Simulation summary

| crystal | space group | system | functional | result | measured |
|---|---|---|---|---|---|
| GeBiGaTe4 | - | sheet | DFT (LDA) | density of states within about 0.2 eV of the Fermi level 0.221 states/eV per atom | - |
| TaNb3AsP3 | Cm | (001) in-plane biaxial strain of -3% | DFT-PBEsol | density of states within about 0.2 eV of the Fermi level 0.137 states/eV per atom; energy relative to the unstrained cell 29.98 meV/atom; mean in-plane stress, positive in tension -10.23 GPa | - |
| hexagonal MoP | - | (11-20) in-plane biaxial strain of -2% | r2SCAN+D3(BJ) | density of states within about 0.2 eV of the Fermi level 0.373 states/eV per atom; mean Fermi velocity 6.395 10⁵ m/s; energy relative to the unstrained cell 18.21 meV/atom; mean in-plane stress, positive in tension -10.31 GPa | - |
| Ru3Si4 | C2/m | constrained to the Ni3Si4 lattice | DFT-PBEsol | density of states within about 0.2 eV of the Fermi level 0.376 states/eV per atom | - |
| Ta7Pd | Pm-3 | - | hybrid DFT (HSE06) | density of states within about 0.2 eV of the Fermi level 0.757 states/eV per atom | - |
| RbMnP | P4/nmm | - | PBEsol+SOC | density of states within about 0.2 eV of the Fermi level 0.824 states/eV per atom; largest spin moment on one atom 1.662 μB; largest orbital moment on one atom, in size 0.028 μB | ordered moment = 3.87 μB (powder, for Mn, 12.5 K, neutron diffraction) |
| Mn3PbGe2 | P6/mmm | - | WC | density of states within about 0.2 eV of the Fermi level 0.474 states/eV per atom; spin polarisation near the Fermi level -22.96 %; largest spin moment on one atom 1.980 μB | - |
| TiCoNiCu | Pmmm | - | PBEsol+SOC | density of states within about 0.2 eV of the Fermi level 0.252 states/eV per atom | - |
| Au2AsSe | R-3m | - | HSE12s | density of states within about 0.2 eV of the Fermi level 0.366 states/eV per atom; mean Fermi velocity 8.595 10⁵ m/s | - |
| MnGaGe | P4/nmm | (001) in-plane biaxial strain of -1% | DFT-PBEsol | density of states within about 0.2 eV of the Fermi level 0.586 states/eV per atom; spin polarisation near the Fermi level -55.60 %; largest spin moment on one atom 1.724 μB; energy relative to the unstrained cell 2.600 meV/atom; mean in-plane stress, positive in tension -2.850 GPa | unstrained MnGaGe (Cu2Sb type, P4/nmm): ordered moment = 1.66 μB (for Mn, M(I) site) |
| Y4Ni3Pt | P4/mmm | on the lattice of Y4Rh3Pt | DFT-PBEsol | density of states within about 0.2 eV of the Fermi level 0.659 states/eV per atom | - |
| Mn2PdAuSb2 | P-4m2 | - | hybrid DFT (HSE06) | density of states within about 0.2 eV of the Fermi level 0.177 states/eV per atom; spin polarisation near the Fermi level 53.91 %; largest spin moment on one atom 4.408 μB | - |
| Zr4BN3 | Pm-3m | - | OFR2 | density of states within about 0.2 eV of the Fermi level 0.315 states/eV per atom | - |
| V5CoGe2 | P-4m2 | constrained to the V5CoSi2 lattice | DFT (r2SCAN) | density of states within about 0.2 eV of the Fermi level 0.716 states/eV per atom | - |
| BaMg2Au2 | I4/mmm | - | PBEsol+D3(BJ) | density of states within about 0.2 eV of the Fermi level 0.483 states/eV per atom | - |
| ZrTa3Sn2 | Fmm2 | - | DFT (r2SCAN) | density of states within about 0.2 eV of the Fermi level 0.640 states/eV per atom | - |
| Sc6PtSe2 | P-62m | - | DFT-PBEsol | density of states within about 0.2 eV of the Fermi level 1.137 states/eV per atom; shear modulus (Hill average) 38.44 GPa; Young's modulus (Hill average) 100.6 GPa; elastic constant C11 129.4 GPa; elastic constant C12 80.36 GPa; elastic constant C13 61.55 GPa | - |
| ScTiPbN | P-3m1 | - | DFT-PBEsol | density of states within about 0.2 eV of the Fermi level 0.452 states/eV per atom; shear modulus (Hill average) 74.59 GPa; Young's modulus (Hill average) 185.8 GPa; elastic constant C11 244.2 GPa; elastic constant C12 86.45 GPa; elastic constant C13 54.64 GPa | - |
| Cu5S | C2/m | - | DFT-PBEsol | density of states within about 0.2 eV of the Fermi level 0.334 states/eV per atom; shear modulus (Hill average) 32.55 GPa; Young's modulus (Hill average) 90.68 GPa; Poisson's ratio (Hill average) 0.393; longitudinal speed of sound in a polycrystal 4.755 km/s; transverse speed of sound in a polycrystal 1.997 km/s | - |
| ZnGaSnBi3 | Imm2 | +2.25% shear strain between [001] and [100] | DFT (r2SCAN) | density of states within about 0.2 eV of the Fermi level 0.108 states/eV per atom; energy relative to the unstrained cell 1.331 meV/atom; shear stress 0.563 GPa | - |
| simple hexagonal Ge | - | - | rSCAN | density of states within about 0.2 eV of the Fermi level 0.382 states/eV per atom; mean Fermi velocity 15.81 10⁵ m/s | - |
| YGe2 | P6/mmm | - | DFT-PBEsol | density of states within about 0.2 eV of the Fermi level 0.458 states/eV per atom; mean Fermi velocity 7.174 10⁵ m/s | - |
| Mo2TiSe3Te3 | Cm | constrained to the Hf2TiSe3Te3 lattice | hybrid DFT (HSE06) | density of states within about 0.2 eV of the Fermi level 0.261 states/eV per atom | - |
| AgCu2PO4 | I-42m | - | DFT (r2SCAN) | density of states within about 0.2 eV of the Fermi level 0.648 states/eV per atom | - |
| AuCu2GaS4 | I-42m | (001) in-plane biaxial strain of -1% | DFT-PBEsol | density of states within about 0.2 eV of the Fermi level 0.630 states/eV per atom; energy relative to the unstrained cell 0.785 meV/atom; mean in-plane stress, positive in tension -0.654 GPa | - |
| Ru3Co3Ni | I4mm | - | DFT (r2SCAN) | density of states within about 0.2 eV of the Fermi level 0.975 states/eV per atom; spin polarisation near the Fermi level -18.54 %; largest spin moment on one atom 2.060 μB | - |
| Gd3Te2F4 | I4/mmm | - | hybrid DFT (HSE06) | density of states within about 0.2 eV of the Fermi level 0.235 states/eV per atom; spin polarisation near the Fermi level 77.34 %; largest spin moment on one atom 7.115 μB | - |
| Mo8Cr | I4/mmm | - | HSE12s | density of states within about 0.2 eV of the Fermi level 0.445 states/eV per atom | - |
| Zr4W | I4/m | - | WC | density of states within about 0.2 eV of the Fermi level 1.259 states/eV per atom | - |
| Zr6C | P-31m | - | MS-PBEl | density of states within about 0.2 eV of the Fermi level 0.846 states/eV per atom | - |
| NbWMo | P3m1 | pressure: 16 GPa | DFT (LDA) | density of states within about 0.2 eV of the Fermi level 0.468 states/eV per atom; mean Fermi velocity 8.513 10⁵ m/s | - |
| Ir4AgCu | Amm2 | uniaxial ε_[010] = +2.4%, ε_⊥ = 0 | HISS+SOC | density of states within about 0.2 eV of the Fermi level 0.593 states/eV per atom | - |